At the DFT (r2SCAN) level, L11 PtCu shows a Pt 5d partial density of states at the Fermi level per eV per Pt atom of 0.49 and a Cu 3d partial density of states at the Fermi level per eV per Cu atom of 0.11.
At the DFT (r2SCAN) level, C1 Si1 Zr3 (Cmcm, #63) shows an imaginary part of the interband dielectric function at 3 eV of 12 and an imaginary part of the interband dielectric function at 5 eV of 8.9.
According to DFT (r2SCAN), LaCoCuGe2 (I-4m2) has a Cu 3d orbital occupancy per atom of 9.7, an occupied Cu 3d band center relative to the Fermi level of -3.57 eV, a Ge 4s orbital occupancy per atom of 1.4, an occupied Ge 4s band center relative to the Fermi level of -9.05 eV, a Ge 4p orbital occupancy per atom of 3.1 and an occupied Ge 4p band center relative to the Fermi level of -3.20 eV.
According to DFT (r2SCAN), As1 Cu1 Mn1 S4 (Imma, #74) has an electronic DOS at the Fermi energy of 0.35 per eV per atom.
At the DFT (r2SCAN) level, Ag2 S1 Se1 (Cm, #8) (remark: elastically unstable) shows an elastic modulus c$_{44}$ of 8.9 GPa, an elastic modulus c$_{55}$ of 15.5 GPa, an elastic modulus c$_{66}$ of -6.3 GPa, an elastic modulus c$_{15}$ of -1.5 GPa, an elastic modulus c$_{25}$ of 12.1 GPa and an elastic modulus c$_{35}$ of 9.4 GPa.
At the DFT (r2SCAN) level, Hf1 Ni4 Ta1 (Imma, #74) shows an average Bader volume per Hf atom of 12.6 Å^3, an average Bader volume per Ta atom of 13.3 Å^3 and an average Bader volume per Ni atom of 13.6 Å^3.
According to DFT (r2SCAN), In3 Ti1 Zr5 (P6$_{3}$/mcm, #193) has an absolute value of eQV_zz/h at the indium nucleus of 96.8 MHz and a maximum indium nuclear quadrupole resonance (NQR) frequency of 16.1 MHz.
At the DFT (r2SCAN) level, Y2MnScS6 (P21/c) shows a spacing between the uppermost valence band and the next one of like spin of 0.00 eV.
According to DFT (r2SCAN), Nb1 Ru1 V1 W1 (F$\bar{4}$3m, #216) has a real part of the relative permittivity at 633 nm of -4.6 and an Im(ε) at 633 nm of 32.
At the DFT (r2SCAN) level, C6 Cs3 N6 Na1 Re6 Se8 (Pmn2$_{1}$, #31) shows a ΔE(VB1–VB2) of 0.00 eV.
At the r2SCAN+rVV10 level, Nd(HSeO$_{3}$)(SeO$_{3}$)·2H$_{2}$O (P2$_{1}$2$_{1}$2$_{1}$, #19) shows a mean atomic volume of 11.9 Å3/atom. As measured, NdH5Se2O8 (P21/c) has a volume of 12.20 Å³/atom (293 K, diffraction).
At the r2SCAN+rVV10 level, Ba6 Br1 Cl3 P2 (C2/m, #12) shows a formation energy from the elements of -2.02 eV/atom.